Simulation summary

Ta4Ni3 (space group P6/mmm) by r²SCAN → unit-cell parameter a 4.863 angstrom, cell parameter along the c axis 4.974 angstrom, density 14.67 g/cc, mean nearest-neighbor separation 2.546 angstrom
Ca6SeS4 (space group C2/m) by HSE → atomic volume 25.6 Å3/atom
Al4S4BrClI2 (space group P1) by HSE06+D3(BJ) (remark: doubtful) → average electron effective mass 0.51 m0
rhombohedral GdRhH<sub>6</sub> (space group R-3m, no. 166) by HSE → c<sub>33</sub> 128.5 GPa, c<sub>44</sub> 40.27 GPa, maximum site-projected spin moment 6.982 μ_B, VRH Poisson's ratio 0.238, longitudinal sound velocity v<sub>l</sub> (polycrystalline) 4.685 km s⁻¹, transverse sound velocity v<sub>t</sub> of the polycrystalline aggregate 2.746 km s⁻¹
orthorhombic Sc<sub>4</sub>Pd<sub>3</sub>AuAg<sub>4</sub> (space group Imm2, no. 44) by GGA-PBEsol → heat of formation -0.60 eV atom⁻¹
Ga2Al2As3P (space group Cmm2) by r²SCAN → atomic volume 22.2 Å3/atom
CsCl-type AuMg, +2.25% biaxial strain in the (001) plane by EAM (force field) → atomic volume 18.9 Å3/atom [observed: unstrained AuMg (Pm-3m): volume 17.48 Å³/atom (diffraction)]
half-Heusler NbIrGe, -1.5% uniaxial strain along [111] by TM → strain energy E<sub>s</sub> 0.285 meV/atom, applied uniaxial stress (σ > 0 for tension) -3.333 GPa
rhombohedral SnH (space group R-3m, no. 166) by r2SCAN+D3(BJ) (remark: doubtful: the gap is so narrow that the bands may be crossed or inverted) → calculated energy band gap 0.11 eV
alpha-Sn, -1% biaxial strain in the (110) plane by GGA-PBEsol → atomic volume 34.6 Å3/atom [observed: unstrained Sn (Fd-3m): volume 34.19 Å³/atom (diffraction)]
monoclinic CsRb<sub>2</sub>Ir<sub>3</sub>S<sub>6</sub> (space group Cm, no. 8) by GGA-PBEsol → mean high-frequency relative permittivity 9.201, static refractive index n(0) averaged over directions 3.033
trigonal ordered Ga<sub>0.75</sub>Al<sub>0.25</sub>As<sub>0.5</sub>Sb<sub>0.5</sub> (space group P3m1, no. 156), -1% biaxial strain in the (11-20) plane by r²SCAN (remark: without LO-TO splitting) → highest-frequency Γ mode without LO–TO splitting 361 cm-1